LiFe₂SiP (I4mm, tetragonal)
functional: vdW-DF-cx
remark: doubtful: it includes the strain energy of another functional's geometry
E_f: -0.46 eV per atom

Ba3Sc2ZrS7O2 (C2/m)
functional: HSE06
DOS within ~0.4 eV of EF: 0.282 states/eV per atom

CaGa₂As₂O₇ (R32, rhombohedral)
functional: r²SCAN
average volume per atom: 15.2 Å3/atom

Hf4WCr (P4/mmm)
functional: PBEsol
transverse acoustic velocity vT in polycrystalline form: 1.711 km/s
Debye temperature derived from elastic moduli: 216.6 K

Y₂TiAlC (P4/mmm, tetragonal)
functional: PBEsol+DMFT
max. long-lived d moment (PM state): 0.411 μB
highest instantaneous on-site magnetic moment of the d electrons: 1.597 μB
mass enhancement factor: 1.284

RbNaTa2O6 (Fm-3m), on the lattice of KNaTa2O6
functional: LDA
calculated minimum direct band gap: 2.138 eV

MgBi₂O₆ (P4₂/mnm, tetragonal), +1% biaxial (001) strain at constant perpendicular cell length
functional: HSE06
calculated energy gap: 1.11 eV
experiment: MgBi2O6 (P42/mnm): optical gap 1.8 eV (at an unstated temperature, on a degenerate n-type polycrystal)

ZrVRu₂ (P4/mmm, tetragonal)
functional: LDA
DOS within ~0.2 eV of EF: 1.252 states/eV per atom
average vF: 2.810 10⁵ m/s
maximum local spin moment: 0.000 μB
spin polarization near the Fermi level: 24.81 %

Cd₅SeTe₄ (R3m, rhombohedral), with the lattice vectors of Hg₅SeTe₄
functional: r²SCAN
average distance from each atom to its closest neighbor: 2.792 Å
avg. NN distance at the Cd site (4 neighbors): 2.815 Å

Ga₂TeS (R3m, rhombohedral)
functional: PET-OMat-S (machine-learned potential)
average volume per atom: 22.9 Å3/atom

CaHfGeO₅ (C2/c, monoclinic), biaxial ε∥ = +1%, (001) plane
functional: PBEsol
direction-averaged optical dielectric constant: 3.835
directionally averaged long-wavelength refractive index: 1.958

RhAsSe (P2₁3, cubic), biaxial ε∥ = +0.75%, (111) plane
functional: PBEsol
remark: without LO-TO splitting
highest phonon wavenumber at q = 0 (without LO–TO splitting): 274 cm-1

Ga₂Al₂P₃Sb (Cmm2, orthorhombic)
functional: HISS
average volume per atom: 22.1 Å3/atom

PtRh2 (P-3m1)
functional: PBEsol+DMFT
max. long-lived d moment (PM state): 0.177 μB
highest instantaneous on-site magnetic moment of the d electrons: 1.316 μB
mass enhancement factor: 1.190

rock salt ZrN, sheared by +4.5% between the [001] and [110] axes
functional: MACE-MPA-0 (machine-learned potential)
remark: without LO-TO splitting
highest phonon wavenumber at q = 0 (without LO–TO splitting): 414 cm-1

BaCuScSe₃ (P2₁/m, monoclinic)
functional: PET-MAD-S 1.6 (machine-learned potential)
wavenumber of the lowest-lying optical phonon at the Brillouin zone centre (negative if imaginary): 47.60 cm-1
mean phonon thermal conductivity κph at a temperature of 300 K: 1.712 W m⁻¹ K⁻¹
directionally averaged lattice thermal conductivity at room temperature without isotope scattering: 1.721 W m⁻¹ K⁻¹

Ag₃TaSe₄ (P4̄3m, cubic)
functional: r²SCAN
average volume per atom: 30.2 Å3/atom

CaPdAs (P-6m2)
functional: PBEsol+SOC
DOS within ~0.2 eV of EF: 0.455 states/eV per atom
average vF: 6.175 10⁵ m/s

Ta₄ZrVN₆ (P6̄, hexagonal)
functional: HSE06
average volume per atom: 11.1 Å3/atom

CaZn₃SeTeS₂ (Pmm2, orthorhombic)
functional: HLE16
electron band mass: 0.31 m_e

Cd₃Pt₆CoNi₂ (C2/m, monoclinic)
functional: MACE-MPA-0 (machine-learned potential)
wavenumber of the lowest-lying optical phonon at the Brillouin zone centre (negative if imaginary): 36.23 cm-1

ZrIrLiAl (F4̄3m, cubic)
functional: PBEsol
bulk modulus B: 147 GPa

Rb₂SeBr₄ (I4/mmm, tetragonal), biaxial ε∥ = -1%, (110) plane
functional: SevenNet-l3i5 (machine-learned potential)
average volume per atom: 41.0 Å3/atom

D019 Mn₃Ge, ε_[0001] = -1.5%, uniaxial
functional: HSE06
magnetization M: 3.16 μ_B/atom
experiment: unstrained Mn3Ge (D0_22, I4/mmm): saturation moment per atom 0.23 μB (298 K, composition Mn3.4Ge)